First-principles data

PdTl2Br4Cl2 (I4/mmm) by HSE06 hybrid DFT → calculated direct band gap 1.298 eV
CF$_{5}$NS$_{2}$ (P-1), at a pressure of 4.5 GPa by HSE06+D3 → calculated direct band gap 4.558 eV
Mg$_{4}$PbS$_{3}$Se$_{2}$ (Imm2) by DFT (PBEsol) → calculated direct band gap 1.774 eV
HfLi$_{2}$Na$_{2}$S$_{2}$O$_{2}$ (C2/m) by TASK → calculated direct band gap 3.245 eV
InAl5As5Sb (Cm), +0.8% uniaxial strain along [010] by PBEsol+D3 → calculated direct band gap 1.090 eV
BiSc$_{2}$SbSe$_{6}$ (Cm), +4.5% [001]/[010] shear strain by r2SCAN+D3(BJ) → calculated direct band gap 1.147 eV
GaCuTeS (Cc), (001) biaxial strain, ε = +2% by HSE06 hybrid DFT → calculated direct band gap 1.619 eV, total energy per atom referenced to zero strain 4.149 meV atom⁻¹, direction-averaged in-plane stress σ$_{ip}$ (positive for tension) 1.573 GPa
CaOF (C2/m), (001) biaxial strain, ε = +2.4% by DFT (PBEsol) → calculated direct band gap 4.063 eV
C6H6O4 (P21) by r2SCAN+D3(BJ)-ATM → calculated direct band gap 3.731 eV
As4GeS8 (F-43m), at 1.5 GPa by HSE06 hybrid DFT → calculated direct band gap 2.131 eV, median optical transition energy 4.573 eV
vanadia (Pbam), +3% [010]/[001] shear strain by HSE06 hybrid DFT → calculated direct band gap 2.570 eV; vs observed: unstrained V2O5 (Pmmn): smallest direct gap 2.3 eV (powder, diffuse reflectance)
ordered Cd$_{0.75}$Zn$_{0.25}$Se (P-43m), in the unit cell of Cd$_{3}$ZnS$_{4}$ by evGW@r2SCAN → calculated direct band gap 2.274 eV
ordered Si$_{0.5}$Ge$_{0.5}$C (P3m1), at a pressure of 4 GPa by HSE06 hybrid DFT → calculated direct band gap 4.295 eV, orientationally averaged effective hole mass (harmonic average) 0.557 m0
TiMg$_{6}$O$_{8}$ (Fm-3m), +2% uniaxial strain parallel to [001] by CAM-B3LYP → calculated direct band gap 8.802 eV, total energy per atom referenced to zero strain 2.368 meV atom⁻¹, uniaxial stress (+ tensile, − compressive) 3.731 GPa
C4H6N2S2Sn (Pmmn), at 4 GPa by r2SCAN+rVV10+SOC → calculated direct band gap 3.799 eV
LuScH4F2 (I4/mmm) by HSE12s → calculated direct band gap 4.002 eV
Ba$_{4}$SrPbN$_{2}$Bi$_{2}$ (Cmmm) by LAK → calculated direct band gap 0.232 eV
Pt$_{2}$HfS$_{2}$Se$_{4}$ (P3m1), at a pressure of 0.5 GPa by HSE06+D3 → calculated direct band gap 1.500 eV
CdCu$_{2}$GeSe$_{3}$Te (Cm) by r2SCAN meta-GGA (remark: doubtful: the gap is so narrow that the bands may be crossed or inverted) → calculated direct band gap 0.111 eV
δ-GaSe (P63mc) by optB86b-vdW → calculated direct band gap 0.901 eV; vs observed: GaSe (P63mc): band gap 2.3 eV (film, 3 layers, 77 K, scanning tunnelling spectroscopy)
In$_{7}$Te$_{10}$ (R32) by TM → calculated direct band gap 1.223 eV
BaPb4S5 (Immm) by sX-LDA → calculated direct band gap 1.290 eV
hexagonal Al$_{4}$SiC$_{4}$ by HSE06 hybrid DFT → calculated direct band gap 2.711 eV; vs observed: smallest direct gap 3.2 eV (hexagonal wurtzite-type Al4SiC4, phase modulated spectroscopic ellipsometry)
C$_{27}$H$_{22}$N$_{2}$O (P-1) by HSE06+D3(BJ) → calculated direct band gap 2.703 eV, orientationally averaged effective hole mass (harmonic average) 2.406 m0
cadmium indate (P-42m) by optB88-vdW → calculated direct band gap 0.737 eV
NbK$_{2}$FrO$_{4}$ (I-42m), +4.5% [110]/[001] shear strain by HSE06 hybrid DFT → calculated direct band gap 5.074 eV, orientationally averaged effective hole mass (harmonic average) 2.836 m0, total energy per atom referenced to zero strain 1.747 meV atom⁻¹, σ$_{shear}$ 0.570 GPa
LiSbO$_{2}$ (P4/nmm) by HSE06+D3 → calculated direct band gap 1.698 eV, median optical transition energy 5.466 eV
SnCeBa$_{2}$O$_{6}$ (Fm-3m) by DFT (PBEsol) → calculated direct band gap 2.455 eV
Mg2Ti2Ir2InAl (P-4m2), +1% biaxial strain in the (001) plane, other dimensions held by HSEsol → calculated direct band gap 1.511 eV, median optical transition energy 3.164 eV
NaCl-type gallium(III) nitride, (110) biaxial strain, ε = +0.75% by r2SCAN+rVV10 → calculated direct band gap 3.233 eV; vs observed: unstrained GaN (wurtzite, P63mc): band gap 3.4 eV (optical)
C16H4Cl4N4 (P-1), +0.5% biaxial strain in the (010) plane by HSE06+D3(BJ) → calculated direct band gap 2.286 eV
SiO2 (P212121), -1% biaxial strain in the (010) plane by HSE06 hybrid DFT → calculated direct band gap 7.569 eV; vs observed: unstrained SiO2 (P42/mnm): optical gap 8.75 eV (single crystal, 290 K, optical absorption threshold)